DFT results

Task: estimate the r2SCAN result for Pt3Cu4Zn [Immm].
Answer: unscreened plasma frequency 5.02 eV, rms band velocity at the Fermi level 6.18 ×10⁵ m/s, interconnect figure of merit ρλ 13.8 ×10⁻¹⁶ Ω m², smallest principal plasma frequency 4.46 eV, ωp,max 5.68 eV and ρλ along the most favorable axis 11.7 ×10⁻¹⁶ Ω m²

Q: What does r2SCAN give for CaLa5Zn6 [Cmmm]?
A: The unscreened plasma frequency is 3.06 eV, the rms band velocity at the Fermi level is 3.20 ×10⁵ m/s, the interconnect figure of merit ρλ is 19.1 ×10⁻¹⁶ Ω m², the smallest principal plasma frequency is 3.02 eV, the ωp,max is 3.09 eV and the ρλ along the most favorable axis is 18.6 ×10⁻¹⁶ Ω m².

Q: What does r2SCAN+rVV10 give for BaBi2As2 [R-3m]?
A: The unscreened plasma frequency is 3.93 eV, the rms band velocity at the Fermi level is 7.97 ×10⁵ m/s, the interconnect figure of merit ρλ is 26.4 ×10⁻¹⁶ Ω m², the smallest principal plasma frequency is 1.52 eV, the ωp,max is 4.69 eV and the ρλ along the most favorable axis is 18.7 ×10⁻¹⁶ Ω m².

Q: What does r2SCAN give for Ca3Rh4Sn4 [I-43m]?
A: The unscreened plasma frequency is 2.59 eV, the rms band velocity at the Fermi level is 3.89 ×10⁵ m/s and the interconnect figure of merit ρλ is 29.8 ×10⁻¹⁶ Ω m².

Task: estimate the r2SCAN+rVV10 result for LaMg2Bi2 [Cmcm].
Answer: unscreened plasma frequency 4.21 eV, rms band velocity at the Fermi level 8.12 ×10⁵ m/s, interconnect figure of merit ρλ 24.3 ×10⁻¹⁶ Ω m², smallest principal plasma frequency 1.22 eV, ωp,max 5.11 eV and ρλ along the most favorable axis 16.5 ×10⁻¹⁶ Ω m²

Q: What does r2SCAN give for Y4ScPd5 [P4/mmm]?
A: The unscreened plasma frequency is 5.74 eV, the rms band velocity at the Fermi level is 6.73 ×10⁵ m/s, the interconnect figure of merit ρλ is 10.4 ×10⁻¹⁶ Ω m², the smallest principal plasma frequency is 5.23 eV, the ωp,max is 5.98 eV and the ρλ along the most favorable axis is 9.63 ×10⁻¹⁶ Ω m².

Task: estimate the r2SCAN result for A15 tungsten.
Answer: unscreened plasma frequency 4.34 eV, rms band velocity at the Fermi level 6.47 ×10⁵ m/s and interconnect figure of merit ρλ 17.3 ×10⁻¹⁶ Ω m²
When W (Im-3m) is measured, the plasma energy is 6.4 eV and the product of resistivity and mean free path is 10.1 10⁻¹⁶ Ω m² (film, by Fuchs' model, Fuchs-Sondheimer fit of resistivity against thickness).

Task: estimate the r2SCAN+rVV10 result for Cs2AgInAt6 [Fm-3m].
Answer: unscreened plasma frequency 1.02 eV, rms band velocity at the Fermi level 3.02 ×10⁵ m/s and interconnect figure of merit ρλ 170 ×10⁻¹⁶ Ω m²

Q: What does r2SCAN give for LaRh3PtB [P6/mmm]?
A: The unscreened plasma frequency is 3.74 eV, the rms band velocity at the Fermi level is 3.25 ×10⁵ m/s, the interconnect figure of merit ρλ is 12.7 ×10⁻¹⁶ Ω m², the smallest principal plasma frequency is 3.01 eV, the ωp,max is 4.89 eV and the ρλ along the most favorable axis is 7.65 ×10⁻¹⁶ Ω m².

Task: estimate the r2SCAN result for HfTiZn4 [F-43m].
Answer: unscreened plasma frequency 3.79 eV, rms band velocity at the Fermi level 4.78 ×10⁵ m/s, interconnect figure of merit ρλ 17.4 ×10⁻¹⁶ Ω m² and degree of spin polarization of the current -4 %

Task: estimate the r2SCAN result for In4Sn [C2/m].
Answer: unscreened plasma frequency 9.10 eV, rms band velocity at the Fermi level 13.9 ×10⁵ m/s, interconnect figure of merit ρλ 8.60 ×10⁻¹⁶ Ω m², smallest principal plasma frequency 8.61 eV, ωp,max 9.47 eV and ρλ along the most favorable axis 7.84 ×10⁻¹⁶ Ω m²

Task: estimate the r2SCAN result for Ba2Pt4Zn3Ge [P-4m2].
Answer: unscreened plasma frequency 4.19 eV, rms band velocity at the Fermi level 5.06 ×10⁵ m/s, interconnect figure of merit ρλ 15.7 ×10⁻¹⁶ Ω m², smallest principal plasma frequency 2.02 eV, ωp,max 4.93 eV and ρλ along the most favorable axis 11.5 ×10⁻¹⁶ Ω m²

Task: estimate the r2SCAN result for BaSr8 [I4/mmm].
Answer: unscreened plasma frequency 2.66 eV, rms band velocity at the Fermi level 4.68 ×10⁵ m/s, interconnect figure of merit ρλ 33.6 ×10⁻¹⁶ Ω m², smallest principal plasma frequency 2.61 eV, ωp,max 2.75 eV and ρλ along the most favorable axis 30.9 ×10⁻¹⁶ Ω m²

Q: What does r2SCAN give for ScHf5Rh6 [Cmmm]?
A: The unscreened plasma frequency is 6.00 eV, the rms band velocity at the Fermi level is 5.30 ×10⁵ m/s, the interconnect figure of merit ρλ is 7.60 ×10⁻¹⁶ Ω m², the smallest principal plasma frequency is 5.68 eV, the ωp,max is 6.57 eV and the ρλ along the most favorable axis is 6.56 ×10⁻¹⁶ Ω m².

Task: estimate the r2SCAN result for lithium superoxide [Immm].
Answer: unscreened plasma frequency 3.38 eV, rms band velocity at the Fermi level 3.47 ×10⁵ m/s, interconnect figure of merit ρλ 16.0 ×10⁻¹⁶ Ω m², smallest principal plasma frequency 2.16 eV, ωp,max 4.73 eV and ρλ along the most favorable axis 10.1 ×10⁻¹⁶ Ω m²

Task: estimate the r2SCAN+rVV10 result for CuHTe [P-1].
Answer: unscreened plasma frequency 4.84 eV, rms band velocity at the Fermi level 8.72 ×10⁵ m/s, interconnect figure of merit ρλ 19.7 ×10⁻¹⁶ Ω m², smallest principal plasma frequency 0.23 eV, ωp,max 7.08 eV and ρλ along the most favorable axis 11.1 ×10⁻¹⁶ Ω m²

Q: What does r2SCAN give for Sc3TlB [Pm-3m]?
A: The unscreened plasma frequency is 2.89 eV, the rms band velocity at the Fermi level is 2.89 ×10⁵ m/s and the interconnect figure of merit ρλ is 19.0 ×10⁻¹⁶ Ω m².

Q: What does r2SCAN give for Ta6MnRu5 [Immm]?
A: The unscreened plasma frequency is 3.25 eV, the rms band velocity at the Fermi level is 3.14 ×10⁵ m/s, the interconnect figure of merit ρλ is 15.8 ×10⁻¹⁶ Ω m², the smallest principal plasma frequency is 2.37 eV, the ωp,max is 3.92 eV and the ρλ along the most favorable axis is 10.9 ×10⁻¹⁶ Ω m².

Q: What does r2SCAN give for Nd2Re3B6 [C2/c]?
A: The unscreened plasma frequency is 2.26 eV, the rms band velocity at the Fermi level is 2.48 ×10⁵ m/s, the interconnect figure of merit ρλ is 26.3 ×10⁻¹⁶ Ω m², the smallest principal plasma frequency is 1.77 eV, the ωp,max is 2.78 eV and the ρλ along the most favorable axis is 18.6 ×10⁻¹⁶ Ω m².

Task: estimate the r2SCAN result for Cs3RbZn2F9 [P-3m1].
Answer: unscreened plasma frequency 0.67 eV, rms band velocity at the Fermi level 1.02 ×10⁵ m/s, interconnect figure of merit ρλ 123 ×10⁻¹⁶ Ω m², smallest principal plasma frequency 0.59 eV, ωp,max 0.70 eV and ρλ along the most favorable axis 116 ×10⁻¹⁶ Ω m²

Q: What does r2SCAN give for LiPt2Al [I4/mmm]?
A: The unscreened plasma frequency is 7.38 eV, the rms band velocity at the Fermi level is 12.9 ×10⁵ m/s, the interconnect figure of merit ρλ is 11.9 ×10⁻¹⁶ Ω m², the smallest principal plasma frequency is 6.47 eV, the ωp,max is 8.92 eV and the ρλ along the most favorable axis is 7.69 ×10⁻¹⁶ Ω m².

Task: estimate the r2SCAN result for HfZn2Ga2 [Cmcm].
Answer: unscreened plasma frequency 5.27 eV, rms band velocity at the Fermi level 7.83 ×10⁵ m/s, interconnect figure of merit ρλ 14.7 ×10⁻¹⁶ Ω m², smallest principal plasma frequency 3.41 eV, ωp,max 6.32 eV and ρλ along the most favorable axis 10.0 ×10⁻¹⁶ Ω m²

Q: What does r2SCAN give for Cu2ZnInS4 [I-42m]?
A: The unscreened plasma frequency is 2.75 eV, the rms band velocity at the Fermi level is 3.24 ×10⁵ m/s, the interconnect figure of merit ρλ is 22.7 ×10⁻¹⁶ Ω m², the smallest principal plasma frequency is 2.48 eV, the ωp,max is 2.87 eV and the ρλ along the most favorable axis is 21.5 ×10⁻¹⁶ Ω m².

Q: What does r2SCAN give for Ca5Bi3O12 [P-62m]?
A: The unscreened plasma frequency is 1.85 eV, the rms band velocity at the Fermi level is 3.74 ×10⁵ m/s, the interconnect figure of merit ρλ is 57.8 ×10⁻¹⁶ Ω m², the smallest principal plasma frequency is 1.39 eV, the ωp,max is 2.53 eV and the ρλ along the most favorable axis is 35.9 ×10⁻¹⁶ Ω m².